DFT results

## MoPt2Au2 (P-3m1, trigonal)
SevenNet-l3i5 (machine-learned potential) results
cell volume per atom: 16.9 Å³ per atom

## SrRh3Sn2 (P6mm)
PET-OMat-S (machine-learned potential) results
lowest optical phonon frequency at Γ (imaginary shown as negative): 78.58 cm^-1

## CsInS2 (I-4m2, tetragonal)
MS2 results
calculated minimum direct band gap: 2.205 eV

## Al4C2SSe (I-4, tetragonal)
PBEsol results
electron effective mass: 0.31 m_0

## Sn2PbTe3 (P6322, hexagonal)
LAK results
remark: doubtful: the cell and its end members may not have kept one structure
enthalpy of mixing ΔH_mix from the P63/mmc end members PbTe and SnTe: 3.507 meV atom⁻¹

## Co3InC (Pm-3m, cubic)
HSE06 results
remark: doubtful: a missing or small moment may come from starting with too little spin, or none
density of states N(E) averaged over approximately EF ± 0.4 eV: 0.355 states/eV per atom
maximum zone-centre phonon frequency ω_max of the modelled cell: 709.5 cm^-1

## MgZn4STe4 (I-4, tetragonal)
MACE-MPA-0 (machine-learned potential) results
Hill shear modulus: 19.59 GPa
polycrystalline Young's modulus (Hill): 51.42 GPa
stiffness matrix element C11: 67.01 GPa
stiffness matrix element C12: 32.29 GPa
stiffness matrix element C13: 37.73 GPa
stiffness matrix element C33: 61.52 GPa

## Ge4RuP4 (P1)
DD-r2SCANH results
calculated bandgap: 1.67 eV

## Fr2ZnF5 (P4/mmm, tetragonal), under uniaxial strain of +2% in the [110] direction
r2SCAN results
calculated bandgap: 0.00 eV

## PbCl4 (C2/c, monoclinic), at 1.5 GPa
HSE06+D3(BJ) results
remark: without LO-TO splitting
maximum zone-center phonon frequency (no LO-TO splitting): 359 cm^-1

## ZnHfN2 (I-42d, tetragonal)
MACE-MPA-0+D3(BJ) (machine-learned potential) results
formation energy: -1.01 eV per atom

## Y2Cu2Zn (Immm), on the lattice of Y2Pt2Zn
HSE06 results
density of states N(E) averaged over approximately EF ± 0.2 eV: 0.569 states/eV per atom

## Bi2ScAlO6 (R3, rhombohedral)
SCAN results
remark: doubtful
directional harmonic mean hole mass ⟨1/mh*⟩⁻¹: 2.368 m_0

## TiHfGaAl (Pmmm), on the lattice of TiNbGaAl
PBEsol results
density of states N(E) averaged over approximately EF ± 0.2 eV: 0.663 states/eV per atom
average Fermi velocity: 4.772 10⁵ m/s

## beta-cristobalite-type GeO2 (I-42d), +3% biaxial strain in the (001) plane, other dimensions held
TASK results
calculated minimum direct band gap: 5.814 eV
measured: unstrained GeO2 (rutile, P42/mnm): band gap 4.68 eV (10 K, optical absorption)

## BeCdGe2As4 (I-42m, tetragonal)
PET-OMat-S (machine-learned potential) results
cell volume per atom: 23.1 Å³ per atom

## laitakarite (Bi4Se2S), at 1.5 GPa
LDA results
lowest optical phonon frequency at Γ (imaginary shown as negative): 36.95 cm^-1

## ZrHfNbN3 (P3m1, trigonal)
r2SCAN results
remark: without LO-TO splitting
maximum zone-center phonon frequency (no LO-TO splitting): 535 cm^-1

## K2NaAuF6 (Fm-3m)
r2SCAN results
remark: doubtful: a missing or small moment may come from starting with too little spin, or none
formation energy: -2.21 eV per atom

## Ag3ScIn2Te6 (C2, monoclinic)
HSE06 results
calculated bandgap: 1.30 eV

## Ca2ThS4 (Cmmm, orthorhombic), under uniaxial strain of -4.5% in the [001] direction
r2SCAN results
static dielectric constant κ: 10.9

## Ca2Bi3 (C2/m, monoclinic)
r2SCAN results
cell volume per atom: 32.4 Å³ per atom

## Sc3CoAu2 (P4/mmm, tetragonal)
SevenNet-0 (machine-learned potential) results
cell volume per atom: 18.2 Å³ per atom

## TiTa3 (C2/m, monoclinic)
SevenNet-l3i5 (machine-learned potential) results
maximum zone-centre phonon frequency ω_max of the modelled cell: 189.1 cm^-1

## CdAlPSe (R3m)
GAM results
electron effective mass: 0.14 m_0

## CoSi2 (I4/mcm, tetragonal), at 3 GPa
r2SCAN results
cell length a: 5.409 angstrom
unit-cell edge length c: 4.778 angstrom
mass per unit volume: 5.470 g/cm^3
mean NN distance: 2.361 angstrom
smallest first-neighbour distance of silicon: 2.361 angstrom
maximum distance from Si to its first-shell neighbors: 2.424 angstrom
measured: CoSi2 (cubic, Fm-3m) at ambient pressure: density 4.954 g/cm³

## Hf2AlN (Immm, orthorhombic)
optB86b-vdW results
remark: doubtful: it includes the strain energy of another functional's geometry
formation energy: -0.80 eV per atom

## Cd5SSe3Te (R3m, rhombohedral)
HSE06 results
calculated bandgap: 0.83 eV

## Ca2SiGe3O10 (P-1)
rigid-ion Morse (force field) results
cell volume per atom: 11.5 Å³ per atom

## InGa5N6 (P3m1, trigonal)
MACE-MPA-0+D3(BJ) (machine-learned potential) results
formation energy: -0.49 eV per atom

## Ta2P3 (P-6m2)
rev-vdW-DF2 results
formation energy: -0.66 eV per atom

## Nb2RuMo (Pmmm, orthorhombic)
vdW-DF2 results
lowest optical phonon frequency at Γ (imaginary shown as negative): 87.80 cm^-1